Computed values

[DFT (r2SCAN)] PdPrSn in Pnma: V/N = 24 Å³/atom [experiment: volume 23.26 Å³/atom (diffraction)]
[r2SCAN+U] AmCe₆O₁₂ in R-3: V/N = 16 Å³/atom
[DFT (r2SCAN)] In₉Sr₁₁Zn₄ in Cmmm: V/N = 31 Å³/atom
[DFT (r2SCAN)] PdPt12In3 in P4/mmm: V/N = 16 Å³/atom
[r2SCAN+rVV10] Br₂I₂Nb in Immm: V/N = 33 Å³/atom
[r2SCAN+rVV10] La₂SrTe₃ in Immm: V/N = 35 Å³/atom
[DFT (r2SCAN)] Ge₃Pt₂ in Pnma: V/N = 18 Å³/atom
[DFT (r2SCAN)] Cu₆MgS₆ in R-3m: V/N = 17 Å³/atom
[DFT (r2SCAN)] Ga₂Pt₉V in P4/mmm: V/N = 15 Å³/atom
[DFT (r2SCAN)] ClCu₆O₈Tl in Fm-3m: V/N = 12 Å³/atom
[DFT (r2SCAN)] Pt₂RhYZn₃Zr₂ in Amm2: V/N = 18 Å³/atom
[r2SCAN+rVV10] Cl₆O₂PSb in P2₁/c: V/N = 24 Å³/atom
[r2SCAN+rVV10] AuInTe₂ in P-1: V/N = 32 Å³/atom
[DFT (r2SCAN)] ScV5Si5 in C2/m: V/N = 14 Å³/atom
[r2SCAN+U] IrNiO₆Sr in P312: V/N = 13 Å³/atom
[DFT (r2SCAN)] K₂O₈Se₂Sr in R-3m: V/N = 15 Å³/atom
[r2SCAN+rVV10] InS₄Sr₂ in P-1: V/N = 25 Å³/atom
[DFT (r2SCAN)] CePaSi2O8 in I-4m2: V/N = 13 Å³/atom
[DFT (r2SCAN)] AlFeMn₇Ta₃ in P3m1: V/N = 14 Å³/atom
[DFT (r2SCAN)] HfRu₄Zr₃ in R-3m: V/N = 17 Å³/atom
[DFT (r2SCAN)] CrO₈Rb₃ in I-42m: V/N = 16 Å³/atom
[DFT (r2SCAN)] CaMgZn4 in F-43m: V/N = 18 Å³/atom
[DFT (r2SCAN)] BaNa₂O₄Ti in I-42m: V/N = 15 Å³/atom
[DFT (r2SCAN)] La₃Mg₂Pd₄ in C2/m: V/N = 24 Å³/atom